In the lab, CrB2 (P6/mmm) shows an ordered moment of 0.5 μB (hexagonal C32 (AlB2-type), single crystal, for Cr, neutron scattering). At the DFT-LDA level, AlB2-type CrB2 (space group P6/mmm) shows a density of states within about 0.2 eV of the Fermi level of 0.824 states/eV per atom, a mean Fermi velocity of 2.958 10⁵ m/s and a largest spin moment on one atom of 0.000 μB.
At the r2SCAN meta-GGA level, NbMoRuIr5 (space group Pmm2) shows a density of states within about 0.2 eV of the Fermi level of 0.458 states/eV per atom.
According to vdW-DF-cx, ScTiNi2 (space group P4/mmm) has a density of states within about 0.2 eV of the Fermi level of 0.998 states/eV per atom and a mean Fermi velocity of 3.242 10⁵ m/s.
At the r2SCAN meta-GGA level, Ta2Mn3Al (space group Cmmm) (+2.4% biaxial (001) strain at constant perpendicular cell length) shows a density of states within about 0.2 eV of the Fermi level of 0.662 states/eV per atom, a spin polarisation near the Fermi level of 29.93 % and a largest spin moment on one atom of 2.313 μB.
At the WC level, Co5Ir (space group P4/mmm) shows a density of states within about 0.2 eV of the Fermi level of 1.361 states/eV per atom, a spin polarisation near the Fermi level of -42.17 % and a largest spin moment on one atom of 1.726 μB.
According to r2SCAN+D3(BJ), TiNb2S2Se4 (space group P3m1) has a density of states within about 0.2 eV of the Fermi level of 0.739 states/eV per atom.
At the r2SCAN+rVV10 level, Ti2Se3 (space group R-3m) (uniaxially strained by +2% along [11-20], zero transverse strain) shows a density of states within about 0.2 eV of the Fermi level of 0.732 states/eV per atom, an energy relative to the unstrained cell of 2.939 meV/atom and a uniaxial stress, positive in tension of 2.428 GPa.
At the rSCAN level, ordered W0.6Mo0.4N (space group Cm) ((001)-plane biaxial strain: +0.5%) shows a density of states within about 0.2 eV of the Fermi level of 0.519 states/eV per atom.
According to r2SCAN meta-GGA, zinc-blende FeN (space group F-43m) has a density of states within about 0.2 eV of the Fermi level of 0.569 states/eV per atom, a mean Fermi velocity of 3.991 10⁵ m/s, a shear modulus (Hill average) of 90.29 GPa, a Young's modulus (Hill average) of 245.9 GPa, an elastic constant C11 of 371.9 GPa and an elastic constant C12 of 259.4 GPa.
At the N12 level, ScNbCoSi2 (space group C2/m) shows a density of states within about 0.2 eV of the Fermi level of 0.727 states/eV per atom.
At the r2SCAN+rVV10 level, Ca2RuPtO6 (space group C2/m) shows a density of states within about 0.2 eV of the Fermi level of 0.117 states/eV per atom, a spin polarisation near the Fermi level of -99.47 % and a largest spin moment on one atom of 1.523 μB.
At the TM level, Mo2CrTiN4 (space group P-3m1) shows a density of states within about 0.2 eV of the Fermi level of 0.443 states/eV per atom.